Calculated properties

AM05 predicts that BaSrZn [F-43m] has a min. optical phonon freq. at Γ (imag. as negative) of 89.20 1/cm. DFT (PBEsol) predicts that BaTeF6 [Fm-3m, No. 225] has an average volume per atom of 25.0 A^3/atom. When BaTeF6 (Fdd2) is measured, the volume is 16.11 Å³/atom (diffraction). PET-OMAD-S (machine-learned potential) predicts that MgSn2S3 [Immm] has an E_f of -0.76 eV atom⁻¹. vdW-DF3-opt1 predicts that ordered Ba0.5Ca0.5NiRuGe2 [C222, No. 21] has a theoretical energy gap of 0.00 eV. PBEsol+D3 predicts that hexagonal cadmium sulphide (biaxial ε∥ = +1.5%, (0001) plane) has a theoretical minimum direct band gap of 1.296 eV. When unstrained CdS (P63mc) is measured, the band gap is 2.53 eV (298 K). bond-order (force field) gives ordered Cd0.4Zn0.6Te [I-4m2, No. 119] ([100]–[001] shear strain: +1.2%) an E_strain of 0.379 meV per atom and a shear stress of 0.340 GPa. RPA@r2SCAN gives MgTiO3 [Cmc21] an E_f of -3.11 eV atom⁻¹. Experimentally, MgTiO3 (R-3) has a formation enthalpy of -1570 kJ/mol (298 K, Kubaschewski's thermochemical tables). SevenNet-0+D3(BJ) (machine-learned potential) predicts that Rb2NaTlI4 [P2/m, No. 10] has a bulk modulus B0 of 13 GPa. MS-B86bl gives rhombohedral BiFeO3 [R3c] (+1% biaxial strain in the (10-10) plane) a magnetic moment of 0.00 Bohr magnetons per atom. When BiFeO3 (perovskite) is measured, the saturation moment per atom is 0.01 μB (in a saturating field, 5 K, weak ferromagnetism of canted antiferromagnet, epitaxial film, SQUID magnetometry). DFT (r2SCAN) predicts that LaAuZn2Ge [I4mm, No. 107] has an average volume per atom of 20.2 A^3/atom. hybrid DFT (HSE06) gives FeCo4Ni [P3m1, No. 156] a theoretical energy gap of 0.00 eV. PET-MAD-S 1.6+D3(BJ) (machine-learned potential) gives ordered AuBr0.5I0.5 [P-42_1m, No. 113] (remark: without LO-TO splitting) a highest Γ-point phonon frequency of 228 1/cm. mBEEF gives Mn2IrIn [F-43m, No. 216] (remark: not the ground state) a theoretical energy gap of 0.00 eV. PET-MAD-S 1.6+D3(BJ) (machine-learned potential) predicts that LuSc3N4 [P-43m, No. 215] has a bulk modulus B0 of 137 GPa. DFT (PBEsol) predicts that InB4NAs4 [R3m, No. 160] (biaxial ε∥ = +2.4%, (10-10) plane) (remark: without LO-TO splitting) has a highest Γ-point phonon frequency of 883 1/cm. DFT (r2SCAN) predicts that CaTl2Br4 [C2/m, No. 12] has an effective mass of electrons of 0.54 m_0. GFN1-xTB (tight binding) predicts that Sn3Si2Ge [Cm, No. 8] has an average volume per atom of 27.5 A^3/atom. DFT (r2SCAN) predicts that CrB [Cmcm] (+1.2% shear strain between [100] and [010]) has a theoretical energy gap of 0.00 eV. Experimentally, unstrained CrB (orthorhombic, Bf type, Cmcm) has a band gap of 0 eV (metallic, no gap). DFT (PBEsol) predicts that Y3CuSnS7 [P63] (+3% biaxial strain in the (0001) plane, other dimensions held) has an εs of 18.0. DFT (PBEsol) gives BaMgAu2Ga2 [P-3m1] (remark: without LO-TO splitting) a highest Γ-point phonon frequency of 226 1/cm. GW (G₀W₀@PBE) predicts that NaNbS2 [P63/mmc] has a theoretical energy gap of 0.99 eV. PET-OMat-S+D3(BJ) (machine-learned potential) gives SrMgCdH6 [P312, No. 149] an E_f of -0.17 eV atom⁻¹. DFT (r2SCAN) predicts that LuCu2In [Fm-3m, No. 225] (lattice parameters set to LuAu2In values) has a λe-ph of 0.642 and an electron mean free path λ (300 K) of 5.398 nm. DFT (PBEsol) predicts that WO3 [Pbcn] (-0.5% uniaxial strain along [100]) (remark: doubtful: the cells may differ in a second way, such as a distortion that only some of them made, so their differences needn't come from the stated change) has an average volume per atom of 13.8 A^3/atom. Experiment gives unstrained WO3 (P21/c) a volume of 13.24 Å³/atom (diffraction).